{"compound": "TiMnTe4", "space_group": "C2/m", "method": "r2SCAN+rVV10", "single-crystal elastic constant C11 [GPa]": 41.7, "single-crystal elastic constant C12 [GPa]": 26.7, "single-crystal elastic constant C13 [GPa]": 20.5, "single-crystal elastic constant C22 [GPa]": 75.9, "single-crystal elastic constant C23 [GPa]": 14.7, "single-crystal elastic constant C33 [GPa]": 70.4}
{"compound": "CdTbTlCl6", "space_group": "P-31c", "method": "r2SCAN+rVV10", "effective mass of electrons [m0]": 0.79}
{"compound": "SnPd5Ti", "space_group": "P4/mmm", "method": "DFT (r2SCAN)", "single-crystal elastic constant C11 [GPa]": 222, "single-crystal elastic constant C12 [GPa]": 124, "single-crystal elastic constant C13 [GPa]": 132, "single-crystal elastic constant C33 [GPa]": 211, "single-crystal elastic constant C44 [GPa]": 83.2, "single-crystal elastic constant C66 [GPa]": 88.0}
{"compound": "NaCoNiAs2", "space_group": "I-4m2", "method": "DFT (r2SCAN)", "atomic volume [Å3/atom]": 16.2}
{"compound": "ZrAu3Zn", "space_group": "C2/m", "method": "DFT (r2SCAN)", "Zr 4d orbital occupancy per atom": 3.3, "normalized first moment of the occupied Zr 4d projected density of states about EF [eV]": -3.01, "Au 5d orbital occupancy per atom": 9.6, "normalized first moment of the occupied Au 5d projected density of states about EF [eV]": -5.23, "Zn 3d orbital occupancy per atom": 10, "normalized first moment of the occupied Zn 3d projected density of states about EF [eV]": -7.73}
{"compound": "Mg6SrSi2", "space_group": "P4/mmm", "method": "DFT (r2SCAN)", "compression modulus [GPa]": 48}
{"compound": "ZrPm2Cs2S6", "space_group": "C2/m", "method": "r2SCAN+rVV10", "E(VB) − E(VB−1) [eV]": 0.00}
{"compound": "CuAgZn6", "space_group": "Pmm2", "method": "DFT (r2SCAN)", "ε2 at 0.5 eV excluding the intraband (Drude) term": 77, "ε2 at 0.75 eV excluding the intraband (Drude) term": 23, "ε2 at 1 eV excluding the intraband (Drude) term": 9.8, "ε2 at 1.25 eV excluding the intraband (Drude) term": 6.5, "ε2 at 1.5 eV excluding the intraband (Drude) term": 6.9, "ε2 at 2 eV excluding the intraband (Drude) term": 25}
{"compound": "NaHgNpCl6", "space_group": "P312", "method": "r2SCAN+rVV10", "effective mass of electrons [m0]": 1.20}
{"compound": "NpBaLiF8", "space_group": "I-4", "method": "DFT (r2SCAN)", "m(Np) [Bohr magnetons]": 1.80}
{"compound": "HfCrTlSe4", "space_group": "P2/m", "method": "r2SCAN+rVV10", "mean local plus induced spin moment per Cr atom [Bohr magnetons]": 3}
{"compound": "N", "space_group": "R-3c", "method": "r2SCAN+rVV10", "single-crystal elastic constant C11 [GPa]": 4.8, "single-crystal elastic constant C12 [GPa]": 2.3, "single-crystal elastic constant C13 [GPa]": 2.5, "single-crystal elastic constant C33 [GPa]": 4.6, "single-crystal elastic constant C44 [GPa]": 1.6, "single-crystal elastic constant C14 [GPa]": 0.0}
{"compound": "InCa3N3", "space_group": "Cmcm", "method": "hybrid DFT (HSE06)", "computed band gap [eV]": 0.94}
{"compound": "Li4Y3BiS8", "space_group": "R-3m", "method": "DFT (r2SCAN)", "atomic volume [Å3/atom]": 20.7}
{"compound": "Ga12NbMg6", "space_group": "R-3", "method": "DFT (r2SCAN)", "CIE L*": 90, "CIELAB a*": 1, "colour coordinate b*": 1, "C*": 1}
{"compound": "PbPdPu", "space_group": "P6_3/mmc", "method": "DFT (r2SCAN)", "Pu-projected spin moment magnitude from a calculation with spin-orbit coupling [Bohr magnetons]": 4.98}
{"compound": "Zn3PdIr2Zr3", "space_group": "P-62m", "method": "DFT (r2SCAN)", "CIE L*": 77, "CIELAB a*": -4, "colour coordinate b*": -1, "C*": 4}
{"compound": "AuY2Si", "space_group": "P2_1/m", "method": "DFT (r2SCAN)", "shortest Au–Si distance [Å]": 2.74, "shortest Y–Au distance [Å]": 3.00}
{"compound": "Be3ScAs3", "space_group": "R-3", "method": "DFT (r2SCAN)", "formation energy from the elements [eV/atom]": -0.61}
{"compound": "SrSc2Te4", "space_group": "Cmcm", "method": "r2SCAN + SOC", "spin splitting of the valence band [meV]": 0.00, "valence-band linear Rashba/Dresselhaus spin-splitting coefficient [eV Å]": 0.00, "conduction band spin-splitting energy [meV]": 0.00, "conduction-band spin-splitting coefficient α [eV Å]": 0.00}
{"compound": "CuCa2O2Cl2", "space_group": "I4/mmm", "method": "r2SCAN+U", "atomic volume [Å3/atom]": 16.1, "experiment": "volume 15.99 Å³/atom (diffraction)"}
{"compound": "C13H14O3", "space_group": "P-1", "method": "r2SCAN+rVV10", "compression modulus [GPa]": 12}
{"compound": "Cs3SbS4", "space_group": "Pnma", "method": "r2SCAN+rVV10", "atomic volume [Å3/atom]": 35.7, "experiment": "volume 36.21 Å³/atom (298 K, diffraction)"}
{"compound": "BiTi2S", "space_group": "R-3m", "method": "DFT (r2SCAN)", "⟨q_Bader⟩(Ti) [e]": 1.34, "⟨q_Bader⟩(Bi) [e]": -0.95, "⟨q_Bader⟩(S) [e]": -1.73}
{"compound": "HfTi3P", "space_group": "Pnma", "method": "DFT (r2SCAN)", "Hf 5d orbital occupancy per atom": 3.1, "normalized first moment of the occupied Hf 5d projected density of states about EF [eV]": -1.56, "Ti 3d orbital occupancy per atom": 3.0, "normalized first moment of the occupied Ti 3d projected density of states about EF [eV]": -1.35, "P 3p orbital occupancy per atom": 3.9, "normalized first moment of the occupied P 3p projected density of states about EF [eV]": -4.36}
{"compound": "HgCuAgSiSe4", "space_group": "I-4", "method": "DFT (r2SCAN)", "m*_DOS (electrons) [m0]": 0.057, "effective DOS Nc (T = 300 K) [cm⁻³]": 3.4e+17, "energy separation between the two lowest conduction bands [eV]": 2.04, "hole effective mass mh* [m0]": 0.81, "valence-band density-of-states effective mass [m0]": 1.6, "effective valence band density of states (300 K) [cm⁻³]": 5.2e+19}
{"compound": "CaPtGeO6", "space_group": "P-31c", "method": "DFT (r2SCAN)", "mean local plus induced spin moment per Pt atom [Bohr magnetons]": 2}
{"compound": "SbAsS3", "space_group": "Pnma", "system": "Mössbauer hyperfine parameters of 121Sb", "method": "r2SCAN+rVV10", "Sb isomer shift relative to InSb [mm/s]": -5.58, "e²qQ for Sb [mm/s]": 8.17, "principal EFG component Vzz at the Sb site [×10²¹ V/m²]": -18.6, "asymmetry parameter of the electric field gradient at Sb": 0.48}
{"compound": "clinopyroxene CoCaSi2O6", "method": "r2SCAN+U", "Co 3d orbital occupancy per atom": 7.2, "normalized first moment of the occupied Co 3d projected density of states about the VBM [eV]": -2.31, "Si 3p orbital occupancy per atom": 0.9, "normalized first moment of the occupied Si 3p projected density of states about the VBM [eV]": -5.64, "O 2p orbital occupancy per atom": 5.2, "normalized first moment of the occupied O 2p projected density of states about the VBM [eV]": -3.88}
{"compound": "CuPr4Br5", "space_group": "C2/m", "method": "r2SCAN+rVV10", "partial DOS of Pr 5d states at EF per eV and Pr atom": 0.87, "partial DOS of Cu 3d states at EF per eV and Cu atom": 0.14, "partial DOS of Br 4p states at EF per eV and Br atom": 0.034}
{"compound": "PtFe3", "space_group": "Immm", "method": "DFT (r2SCAN)", "formation energy from the elements [eV/atom]": -0.18}
{"compound": "Al4FeLu2Ge2", "space_group": "I4/mmm", "method": "DFT (r2SCAN)", "partial DOS of Lu 5d states at EF per eV and Lu atom": 0.51, "partial DOS of Lu 4f states at EF per eV and Lu atom": 0.003, "partial DOS of Fe 3d states at EF per eV and Fe atom": 0.72, "partial DOS of Al 3p states at EF per eV and Al atom": 0.24, "partial DOS of Ge 4s states at EF per eV and Ge atom": 0.009, "partial DOS of Ge 4p states at EF per eV and Ge atom": 0.18}